First-principles data

Ti$_2$Mo$_5$CrN$_8$ (P3m1, no. 156), B substituting for N (B$_{N}$) (site 4 of 8), 3.12% B doping by r2SCAN (remark: doubtful) -> unit-cell edge length a 2.853 Å, length of lattice vector c 22.19 Å, average distance from the dopant site to its 6 nearest neighbors 2.172 Å, volume change per atom 0.815 %
Ga$_3$BAs$_4$ (P1, no. 1), Hg substituting for B (Hg$_{B}$), 1 out of 4 by r2SCAN -> unit-cell edge length a 3.905 Å, cell parameter along the b axis 6.755 Å, length of lattice vector c 6.760 Å, average distance from the dopant site to its 4 nearest neighbors 2.602 Å, volume change per atom 3.761 %
Ba$_2$IrO$_4$ (I4/mmm, no. 139), K substituting for Ba (K$_{Ba}$), 1 out of 10 by r2SCAN -> unit-cell edge length a 3.988 Å, length of lattice vector c 13.39 Å, average distance from the dopant site to its 9 nearest neighbors 2.850 Å, volume change per atom -0.793 %
Cd$_6$SeTe$_5$ (R3, no. 146), Al substituting for Cd (Al$_{Cd}$) (site 4 of 4), 1 out of 12 by r2SCAN -> unit-cell edge length a 7.974 Å, length of lattice vector c 22.39 Å, average distance from the dopant site to its 4 nearest neighbors 2.666 Å, volume change per atom 0.037 %
Al$_7$P$_3$As$_4$ (P1, no. 1) by r2SCAN -> unit-cell edge length a 3.953 Å, cell parameter along the b axis 6.843 Å, length of lattice vector c 11.85 Å
perovskite SmVO$_3$ by PBEsol -> unit-cell edge length a 5.376 Å, cell parameter along the b axis 7.608 Å, length of lattice vector c 5.371 Å, ρ 7.539 g cm⁻³, average nearest-neighbor distance 2.026 Å, minimum distance between any two atoms 1.921 Å; vs experiment: a = 3.89 Å (perovskite, only a listed, on the paper's own axes), density = 7.03 g/cm³ (perovskite, from unit-cell volume)
MoPt (Pmma, no. 51) by r2SCAN -> unit-cell edge length a 4.481 Å, cell parameter along the b axis 2.732 Å, length of lattice vector c 4.956 Å, ρ 15.93 g cm⁻³, average nearest-neighbor distance 2.732 Å, average distance from Mo to its 12 nearest neighbors 2.779 Å; vs experiment: a = 4.475, b = 2.729, c = 4.914 Å (on the paper's own axes); MoPt (phase not stated): density = 15.7 g/cm³ (approximate)
RbAgO2 (Pmmm) by r2SCAN -> unit-cell edge length a 3.052 Å, cell parameter along the b axis 3.778 Å, length of lattice vector c 6.011 Å, ρ 5.399 g cm⁻³, average nearest-neighbor distance 2.253 Å, average distance from Rb to its 10 nearest neighbors 2.975 Å
Ag$_2$SiTe$_3$ (Cm, no. 8) by r2SCAN -> unit-cell edge length a 7.688 Å, cell parameter along the b axis 13.19 Å, length of lattice vector c 7.217 Å
α-K$_2$ZnBr$_4$ by PBEsol -> unit-cell edge length a 7.227 Å, cell parameter along the b axis 7.382 Å, length of lattice vector c 9.037 Å; vs experiment: a = 7.215, c = 9.188 Å (X-ray diffraction, on the paper's own axes)
Ag3CuIn4Te8 (P-4), As substituting for Te (next to 1 Ag, 1 Cu and 2 In), 1 in 16 by r2SCAN -> unit-cell edge length a 6.370 Å, length of lattice vector c 12.85 Å, average distance from the dopant site to its 4 nearest neighbors 2.538 Å, volume change per atom -1.631 %
MgHfZn, thin (100)-oriented layer, ≈8-Å-thick layer by PBEsol -> unit-cell edge length a 3.229 Å, cell parameter along the b axis 10.82 Å, average nearest-neighbor distance 2.804 Å, vertical distance between the top and bottom atoms 6.810 Å
Ag$_2$SeO$_4$ (Fddd, no. 70), Zn substituting for Ag (Zn$_{Ag}$), 1 out of 8 by r2SCAN -> unit-cell edge length a 5.784 Å, cell parameter along the b axis 10.72 Å, length of lattice vector c 12.80 Å, volume change per atom -4.244 %
Mg$_3$Se$_2$S (Cm, no. 8) by r2SCAN -> unit-cell edge length a 7.152 Å, cell parameter along the b axis 4.130 Å, length of lattice vector c 10.13 Å, ρ 2.918 g cm⁻³, average nearest-neighbor distance 2.506 Å, average distance from S to its 4 nearest neighbors 2.484 Å
Nb$_2$BGe (P6$_3$/mmc, no. 194) by r2SCAN -> unit-cell edge length a 3.278 Å, length of lattice vector c 12.80 Å
hexagonal Nb$_5$Si$_3$, Sc substituting for Nb (Sc$_{Nb}$) (8-fold site), 1 out of 20 by r2SCAN -> unit-cell edge length a 7.563 Å, length of lattice vector c 5.267 Å, average distance from the dopant site to its 8 nearest neighbors 2.683 Å, volume change per atom 0.472 %